Calculated properties

When CaSnGe2O6 (C2/c) is calculated with r2SCAN, the mean Bader charge (Ca) is 1.64 e, the mean Bader charge (Sn) is 1.46 e, the mean Bader charge (Ge) is 2.45 e and the mean Bader charge (O) is -1.34 e.

We ran r2SCAN+U+rVV10 on MoSe6ICl6 (P-1, #2) and found that its site moments (Mo) is 0.90 μB.

We ran r2SCAN on KIn3S5 (C2/m, #12) and found that its energy above hull is 0.0 meV/atom, its cohesive energy is 3.48 eV/atom and its density is 4.15 g/cm³.

When Mn2I5Cl (Pm, #6) is calculated with HSE06, the calculated band gap is 0.09 eV.

When NaBiMoReO8 (I-4, #82) is calculated with r2SCAN+U, the hole mass (in the ab plane) is 2.4 m_e.

When DyRuAsO (P4/nmm, #129) is calculated with r2SCAN, the electrons per atom (filled shells, Dy 5d) is 1.4, the band centre from the Fermi level (filled shells, Dy 5d) is -4.70 eV, the electrons per atom (filled shells, Ru 4d) is 7.5, the band centre from the Fermi level (filled shells, Ru 4d) is -2.46 eV, the electrons per atom (filled shells, As 4s) is 1.6 and the band centre from the Fermi level (filled shells, As 4s) is -11.77 eV.

We ran r2SCAN on Ba2Sr6Ca3 (Immm, #71) and found that its net magnetic moment is 0.03 μB/atom.

When Sr3Au2As4 (C2/m, #12) is calculated with r2SCAN+rVV10, the shear modulus is 25.0 GPa, the Young's modulus is 65.4 GPa, the Poisson ratio is 0.31, the density is 7.06 g/cm³, the hydrostatic bulk modulus is 53.8 GPa and the universal anisotropy index is 1.7.

We ran r2SCAN on Mn3Fe (Pmmm, #47) and found that its interband ε2 (0.5 eV) is 34, its interband ε2 (0.75 eV) is 32, its interband ε2 (1 eV) is 30, its interband ε2 (1.25 eV) is 26, its interband ε2 (1.5 eV) is 27 and its interband ε2 (2 eV) is 22.

When NaMoSi2O6 (C2/c) is calculated with r2SCAN+U shifted to the HSE06 gap, the onset of direct absorption at 1 per μm is 4.24 eV, the calculated onset above band gap is 0.48 eV, the onset of direct absorption at 10 per μm is 6.06 eV, the direct absorption at 589 nm is 0.00 per μm and the efficiency of an ideal solar cell 0.5 μm thick by direct absorption is 0.0 %.

We ran r2SCAN on MgNiCu14 (Amm2, #38) and found that its resistivity times mean free path along worst axis is 13.6 ×10⁻¹⁶ Ω m².

We ran r2SCAN on Sn (elemental tin) (I4_1/amd, #141) and found that its permittivity at 633 nm (ε1) is -37 and its permittivity at 633 nm (ε2) is 21.

We ran r2SCAN on Sr3Ge2O7 (I4/mmm) and found that its electron density of states mass is 0.40 m_e, its effective density of conduction states at 300 K is 6.4e+18 per cm³, its distance to the next conduction band is 2.24 eV, its hole mass is 2.7 m_e, its hole density of states mass is 4.9 m_e and its effective density of valence states at 300 K is 2.7e+20 per cm³.

When Cu3Ga3Te4Se2 (Cc, #9) is calculated with r2SCAN+rVV10, the shear modulus is 29.2 GPa, the Young's modulus is 75.7 GPa, the Poisson ratio is 0.30, the density is 5.90 g/cm³, the hydrostatic bulk modulus is 61.8 GPa and the universal anisotropy index is 0.75.

When Fe3O2(BO3) (Pbam, #55) is calculated with r2SCAN+U, the electron density of states mass is 17 m_e, the effective density of conduction states at 300 K is 1.7e+21 per cm³, the distance to the next conduction band of its spin is 0.00 eV, the hole mass is 34 m_e, the hole density of states mass is 18 m_e and the effective density of valence states at 300 K is 2e+21 per cm³.

When Ca5YGa6 (Immm, #71) is calculated with r2SCAN, the reflectance (450 nm) is 60 %, the reflectance (550 nm) is 61 %, the reflectance (633 nm) is 60 % and the reflectance (650 nm) is 60 %.

We ran r2SCAN on Na4Ga3Si3O12Br sodalite and found that its bulk modulus is 60 GPa.

When Ca3Pu2TaN6 (C2/m) is calculated with r2SCAN, the states at Fermi level with spin-orbit coupling is 0.35 per eV per atom.

We ran r2SCAN on Li3Ce2AgS6 (C2/m, #12) and found that its electrons per atom (filled shells, Ag 4d) is 9.8, its band centre from the valence band top (filled shells, Ag 4d) is -3.36 eV, its electrons per atom (filled shells, Ce 5d) is 2.2, its electrons per atom (filled shells, Ce 4f) is 1.0, its band centre from the valence band top (filled shells, Ce 4f) is -1.50 eV and its electrons per atom (filled shells, S 3p) is 4.7.

When BaAu2Al3 (C2/m) is calculated with r2SCAN, the interband ε2 (0.5 eV) is 58, the interband ε2 (0.75 eV) is 50, the interband ε2 (1 eV) is 43, the interband ε2 (1.25 eV) is 34, the interband ε2 (1.5 eV) is 27 and the interband ε2 (2 eV) is 17.

When CsTlNiBr4 (P21/m) is calculated with HSE06, the sizes of the largest moments within atomic spheres (Ni) is 1.64 μB.

When MgAgZnAl2 (I4mm) is calculated with r2SCAN, the formation energy is 0.00 eV/atom.

When MgAgGa (P-6m2) is calculated with r2SCAN, the states at the Fermi level per eV per atom of its element (Ag 4d) is 0.052, the states at the Fermi level per eV per atom of its element (Ga 4s) is 0.067 and the states at the Fermi level per eV per atom of its element (Ga 4p) is 0.50.

We ran r2SCAN+rVV10 on Hg2Cr2O8·H2O (C2/c, #15) and found that its mean electron effective mass is 3.40 m_e.

We ran r2SCAN on BaSrBiSbO6 (R3, #146) and found that its quadrupole coupling size (Sr) is 33.7 MHz, its highest NQR line (Sr) is 5.61 MHz, its field gradient Vzz (Bi) is 1.01 ×10²¹ V/m², its field gradient's asymmetry (Bi) is 0.00, its quadrupole coupling size (Bi) is 10.3 MHz and its highest NQR line (Bi) is 1.71 MHz.

When Ag3PO4 (trisilver phosphate) (Pmn2_1, #31) is calculated with r2SCAN, the gap slope with pressure is 14.1 meV/GPa, the calculated gap slope with log volume is -1.02 eV, the calculated least direct gap slope with log volume is -1.50 eV and the hydrostatic bulk modulus is 72.4 GPa.

We ran r2SCAN on Eu3Os2O10 (C2/m) and found that its states at the Fermi level is 0.76 per eV per atom.

When Ti2CoAs (P2_1/m, #11) is calculated with r2SCAN, the net magnetic moment is 0.00 μB/atom.

We ran r2SCAN on Hf6NbIn5 (Cmmm, #65) and found that its mean Bader basin volume (Hf) is 18.4 Å³, its mean Bader basin volume (Nb) is 21.3 Å³ and its mean Bader basin volume (In) is 24.5 Å³.

We ran HSE06 on LiFeW2O8 (C2/c, #15) and found that its sizes of the largest moments within atomic spheres (Fe) is 4.04 μB and its sizes of the largest moments within atomic spheres (O) is 0.10 μB. As measured, it has an ordered moment of 4.2 μB (for Fe, give or take 0.1, the amplitude of a nearly circular cycloid, at 5 K, by neutron diffraction, on a powder).

When SmOs4B4 (P4_2/n, #86) is calculated with r2SCAN, the bulk modulus is 274 GPa.

When Pd5Pt6Ag (Immm) is calculated with r2SCAN, the plasma frequency is 5.00 eV, the rms Fermi velocity is 3.15 ×10⁵ m/s, the resistivity times mean free path is 7.43 ×10⁻¹⁶ Ω m², the lowest plasma frequency is 4.68 eV, the highest plasma frequency is 5.35 eV and the resistivity times mean free path along best axis is 6.66 ×10⁻¹⁶ Ω m².